DFT results

* NaYTe4O10 (space group #133), using the r²SCAN-relaxed structure: HISS theoretical minimum direct band gap 5.18 eV
* tricobalt tetraoxide (space group #227): AM05 theoretical minimum direct band gap 0.11 eV
* CsNbB2O6 (space group #31), using the r²SCAN-relaxed structure: G₀W₀@r2SCAN, plus r2SCAN's shift by spin-orbit coupling theoretical minimum direct band gap 6.11 eV
* CaZn2N2 (space group #164), using the r²SCAN-relaxed structure: LC-ωPBE theoretical minimum direct band gap 6.89 eV; vs observed: band gap 1.8 eV (trigonal P-3m1, powder, 300 K, diffuse reflectance)
* tetragonal spinel lithium zinc niobate: r2SCAN+D3 theoretical minimum direct band gap 3.59 eV
* monoclinic CaSi2O5: HSE06+D3 theoretical minimum direct band gap 7.40 eV
* thallium arsenic selenide (space group #160), at the r2SCAN+rVV10 geometry: HISS theoretical minimum direct band gap 1.14 eV; vs observed: band gap 1.3 eV
* KSbSe2 (space group P-1), on the r2SCAN+rVV10 structure: TASK theoretical minimum direct band gap 2.29 eV
* K3SbS4 (space group Cmc21): HSE06, corrected for spin-orbit coupling theoretical minimum direct band gap 3.43 eV
* monoclinic lanthanum dititanate, using the r²SCAN-relaxed structure: an optimally tuned hybrid with spin-orbit coupling theoretical minimum direct band gap 4.81 eV; vs observed: band gap 3.8 eV (monoclinic perovskite)
* KGaSnSe4 (space group #23), at the r2SCAN+rVV10 geometry: r2SCANh theoretical minimum direct band gap 2.61 eV; vs observed: KGaSnSe4 (γ, cubic, Pa-3): band gap 2.1 eV
* strontium monoaluminate (space group #4), using the r²SCAN-relaxed structure: r2SCANh theoretical minimum direct band gap 5.85 eV; vs observed: optical gap 6.5 eV (onset of fundamental absorption in VUV spectra)
* zinc orthogermanate (space group #148): rVV10 theoretical minimum direct band gap 1.68 eV; vs observed: band gap 4.68 eV
* α-NaVO3 (space group C2/c): HSE06+D3 theoretical minimum direct band gap 5.04 eV; vs observed: band gap 3.1 eV (powder, 295 K, diffuse reflectance)
* orthorhombic BaBr2 (space group Pnma), on the r2SCAN+rVV10 structure: G₀W₀@r2SCAN theoretical minimum direct band gap 6.77 eV
* monoclinic bismuth trioxide: HSE06+D3 theoretical minimum direct band gap 3.55 eV; vs observed: Bi2O3 (β, tetragonal, P-421c): band gap 2.58 eV
* thallium bismuth ditelluride (space group #166): AM05 theoretical minimum direct band gap 0.33 eV
* lanthanum copper oxyselenide (space group #129): BEEF-vdW theoretical minimum direct band gap 1.57 eV; vs observed: band gap 2.8 eV (ZrCuSiAs type)
* tetragonal lanthanum oxide chloride (space group #129): PBE+D3 theoretical minimum direct band gap 4.02 eV
* Zn2Mo3O8 (space group #186), at the r2SCAN+U geometry: LC-ωPBE theoretical minimum direct band gap 8.36 eV; vs observed: smallest direct gap 1.9 eV (single crystal, photoelectrochemical photocurrent spectrum)
* defect chalcopyrite HgIn2Te4 (space group #82): revPBE+D3 theoretical minimum direct band gap 0.60 eV; vs observed: band gap 0.86 eV (defect chalcopyrite, 298 K, structure assignment uncertain)
* Bi2I4O13 (space group #19), using the r²SCAN-relaxed structure: HSE06 with spin-orbit coupling theoretical minimum direct band gap 4.00 eV
* rocksalt manganese monoxide, at the r2SCAN+U geometry: G₀W₀@r2SCAN theoretical minimum direct band gap 3.27 eV
* dibarium titanate (space group #14): PBE0 theoretical minimum direct band gap 6.62 eV